1. CuAu-ordered Ga2AsP (P-4m2), 1 + 1 superlattice: GW (G₀W₀@PBE) calculated band gap 1.60 eV; vs measured: Ga2AsP (alloy, F-43m): band gap = 2.0 eV (300 K)
2. CdPbSeTe (R3m): RPBE calculated band gap 0.15 eV
3. HfSeTe, sheet, two layers, turned 180°, Te over Hf: PBE calculated band gap 0.00 eV
4. AsBrCd2, sheet: HSE06 calculated band gap 0.63 eV
5. TiWCo4Al2 (P4/mmm), 1 + 1 superlattice: PW91 calculated band gap 0.00 eV
6. FeMnNiPt (P4mm): r2SCAN+rVV10 calculated band gap 0.00 eV
7. CsSe3Ta (P63mc): PBEsol calculated band gap 0.00 eV
8. Sb2Se2Te, sheet: PBE+D3 calculated band gap 0.81 eV